DFT results

crystal & space group & system & measured & method & remark & result \\
\hline
LaCo2BiO6 & R32 & on the lattice of LaTi2BiO6 & - & GGA-PBEsol & - & mean distance to the nearest neighbour 2.082 Å; mean distance from the Co site to its 6 nearest neighbours 2.000 Å \\
Ti2S3Te & P3m1 & on the lattice of Mo2S3Te & - & GGA-PBE & - & density of states within about 0.2 eV of the Fermi level 0.685 states/eV per atom; spin polarisation near the Fermi level 31.22 %; largest spin moment on one atom 0.424 μB \\
CaF2 & #136 & - & - & GGA-PBE & - & energy relative to the Pnma structure -15.86 meV/atom \\
HfO5W & #26 & - & - & revTPSS & doubtful & hole mass (harmonic mean over directions) 2.860 m_e \\
Ba2Ag2PBi & P-6m2 & - & - & SevenNet-0 (machine-learned potential) & - & elastic constant C44 15.19 GPa \\
WMo3Te8 & Pmm2 & +1.5% shear strain between [010] and [001] & - & LDA & - & computed band gap 0.6 eV \\
CuF2Li & #123 & - & - & GGA-PBE & - & lattice constant a 3.275 Å; lattice constant c 4.134 Å; density 4.063 g/cm³; mean distance to the nearest neighbour 2.067 Å \\
alpha-F2Pb & #62 & - & F2Pb (CaF2 type, Fm-3m): band gap 5.0 eV (approximate) & GLLB-SC & - & computed smallest direct gap 7.180 eV \\
Nb2Ru5Ta2Ti & #123 & biaxial ε_∥ = +3%, (001) plane & - & PET-MAD-S 1.6 (machine-learned potential) & - & volume 16 Å³ per atom \\
WNBr & - & sheet & - & GGA-PBEsol & doubtful & work function 5.3 eV \\
ScGaAl2P4 & P4/mmm & +3% biaxial strain in the (001) plane, other dimensions held & - & r²SCAN & doubtful & energy relative to the unstrained cell 21.22 meV/atom \\
K3NaCr2O8 & P-3m1 & +2% biaxial strain in the (10-10) plane & unstrained K3NaCr2O8 (P-3m1): volume 15.97 Å³/atom (diffraction) & CHGNet 0.3.0 (machine-learned potential) & - & volume 17 Å³ per atom \\
ordered Ga1.5Al0.5O3 & #8 & at 7.5 GPa & Ga1.5Al0.5O3 (alloy, monoclinic beta, C2/m): band gap 5.15 eV (film, XPS energy loss onset) & HSE06@PBE & - & computed smallest direct gap 4.549 eV \\
O4TiW & #65 & - & - & LDA & - & volume 10 Å³ per atom \\
GaTe & - & sheet, biaxial strain ε_∥ = +0.75% & - & rev-vdW-DF2 & - & ionization potential 5.4 eV \\
ordered CdS0.6Se0.4 & #160 & biaxial ε_∥ = +1%, (0001) plane & - & r²SCAN & - & energy relative to the unstrained cell 1.550 meV/atom; mean in-plane stress, positive in tension 0.921 GPa \\
Bi2FeO6Ru & #25 & - & - & GGA-PBEsol & doubtful & energy of formation -1.1 eV per atom \\
CoCuIn & #156 & biaxial ε_∥ = +1%, (0001) plane & - & MACE-MPA-0 (machine-learned potential) & - & volume 15 Å³ per atom \\
AgNi & #166 & biaxial ε_∥ = +1%, (11-20) plane & - & SevenNet-l3i5 (machine-learned potential) & - & volume 15 Å³ per atom \\
Cl6Mg2Zn & #12 & +2% (001) biaxial strain, out-of-plane dimension fixed & - & PBE+D3(BJ) & - & energy relative to the unstrained cell 4.343 meV/atom; mean in-plane stress, positive in tension 1.744 GPa \\
CdO2Pb & #99 & at 1.5 GPa & - & rev-vdW-DF2 & - & mean electron mass 0.64 electron masses \\
AlN4Y3 & #156 & - & - & PET-OMAD-S (machine-learned potential) & - & shear modulus (Hill average) 25.06 GPa; Young's modulus (Hill average) 69.71 GPa; elastic constant C11 165.1 GPa; elastic constant C12 127.0 GPa; elastic constant C13 112.0 GPa; elastic constant C33 97.76 GPa \\
gamma-TiAl & P4/mmm & -2.4% biaxial strain in the (100) plane & - & LDA & - & volume 15 Å³ per atom \\
ordered Mg0.5Zn0.5HfO3 & #146 & - & - & r²SCAN & - & volume 11 Å³ per atom \\
ordered MoTe0.75S1.25 & #8 & - & - & GLLB-SC & - & mean electron mass 0.61 electron masses \\
CdPb3Cu2O6 & P4mm & - & - & LDA & - & net moment 0.0 μB per atom \\
Ag9AuIn2 & #65 & - & - & PBE+D3(BJ) & - & density of states within about 0.4 eV of the Fermi level 0.293 states/eV per atom \\
SiC & I-4m2 & -2% biaxial strain in the (001) plane & unstrained SiC (R3m): volume 10.34 Å³/atom (diffraction) & PET-OMAD-S (machine-learned potential) & - & volume 10 Å³ per atom \\
BiSbTe3 & #26 & - & - & MACE-MPA-0 (machine-learned potential) & - & volume 37 Å³ per atom \\
orthorhombic IrSi & - & - & - & MACE-MPA-0 (machine-learned potential) & - & lowest optical phonon at the zone centre (negative if imaginary) 60.19 cm⁻¹ \\
Mg2O6SiTi & #148 & ordering with R-3 symmetry, 100% of pairs unlike & - & rigid-ion Morse (force field) & - & shear modulus (Hill average) 78.16 GPa; Young's modulus (Hill average) 204.9 GPa; highest zone-centre vibration of the computed cell 861.8 cm⁻¹; energy relative to the R3 order 2.638 meV/atom; Poisson's ratio (Hill average) 0.311; longitudinal speed of sound in a polycrystal 8.780 km/s \\
Cd2GeMnO5 & #129 & - & - & PBE+U & - & largest spin moment on one atom 4.600 μB \\